First-principles data

[r2SCAN meta-GGA] ZrReS4 [P-6m2] (remark: doubtful: it includes the strain energy of another functional's geometry): heat of formation = -0.93 eV atom⁻¹
[DFT (PBEsol)] ScB4P5 [R3m]: heat of formation = -0.35 eV atom⁻¹
[MACE-MPA-0 (machine-learned potential)] CaScFe4 [F-43m] (remark: without LO-TO splitting): top zone-centre optical mode = 225 cm⁻¹
[r2SCAN meta-GGA] Ni3Cu3In2 [Pmm2]: D(E) averaged from about 0.2 eV below to about 0.2 eV above EF = 0.495 states/eV per atom
[DFT (PBE)] cadmium metastannate [R32], +3% biaxial strain in the (11-20) plane: theoretical minimum direct band gap = 0.350 eV; vs measured: unstrained CdSnO3 (Pnma): band gap = 3.0 eV (powder)
[MS2] Tl4As3 [R-3m]: volume per atom = 25.3 A^3/atom
[SevenNet-0 (machine-learned potential)] TaInS2 [P-6m2]: volume per atom = 21.6 A^3/atom
[DFT (PBE)] CaCdCo4O8 [F-43m]: me* = 0.92 m0
[WC] Ga5AsSb4 [R3m] (remark: doubtful): D(E) averaged from about 0.2 eV below to about 0.2 eV above EF = 0.027 states/eV per atom
[DFT (PBE)] ordered RuGe0.75Si0.25 [R3], -1.5% biaxial strain in the (0001) plane, other dimensions held (remark: doubtful: the gap is so narrow that the bands may be crossed or inverted): theoretical bandgap energy = 0.14 eV
[SevenNet-0 (machine-learned potential)] CoPdSi2 [P21]: shear modulus (VRH average) = 40.86 GPa, polycrystalline Young's modulus (Hill) = 114.0 GPa
[DFT (PBEsol)] PdNiSi2 [P21]: volume per atom = 12.6 A^3/atom
[PET-MAD-S 1.6 (machine-learned potential)] Mo2CSi [R-3m]: volume per atom = 12.7 A^3/atom
[DFT-LDA] Ga2CS [P3m1]: ΘD (elastic) = 463.2 K
[GFN1-xTB (tight binding)] alpha-silicon nitride [P31c], +0.5% biaxial strain in the (0001) plane: harmonic mean of the directional hole effective masses = 2.410 m0
[MACE-MPA-0 (machine-learned potential)] MoFe2Al [Fm-3m]: lowest Γ-point phonon frequency excluding acoustic modes (imaginary reported as negative) = 182.1 cm⁻¹
[DFT (PBE)] TlCrTe2 [P4/mmm]: D(E) averaged from about 0.2 eV below to about 0.2 eV above EF = 0.458 states/eV per atom, mean Fermi velocity ⟨vF⟩ = 6.580 10⁵ m/s, spin polarization ratio near the Fermi energy = 25.15 %, largest single-site spin moment (m_max) = 3.670 μ_B
[DFT-LDA] GaAlAsSb [R3m] (remark: doubtful): me* = 0.10 m0
[PBE+D3(BJ)] FeSbS4 [Cm]: theoretical bandgap energy = 0.00 eV
[rev-vdW-DF2] W2Mo2S7Se [Cm]: theoretical bandgap energy = 0.78 eV
[AM05] TiNbN2 [C2/m], +0.75% uniaxial strain along [010]: D(E) averaged from about 0.2 eV below to about 0.2 eV above EF = 0.403 states/eV per atom, total energy per atom referenced to zero strain = 0.655 meV per atom, uniaxial stress (tension positive) = 2.942 GPa
[DFT (PBEsol)] ordered Si0.5Sn0.5 [R-3m]: heat of formation = 0.22 eV atom⁻¹
[DFT (PBEsol)] Sc3InAlN5 [I4mm], +3% biaxial strain in the (110) plane: total energy per atom referenced to zero strain = 21.77 meV per atom, mean in-plane stress σ∥ (positive = tensile) = 9.953 GPa
[rev-vdW-DF2] W3MoSe4Te4 [P3m1]: lattice constant a = 3.416 Å, unit-cell edge length c = 27.18 Å, density ρ = 8.908 g/cm3, average distance from each atom to its closest neighbor = 2.628 Å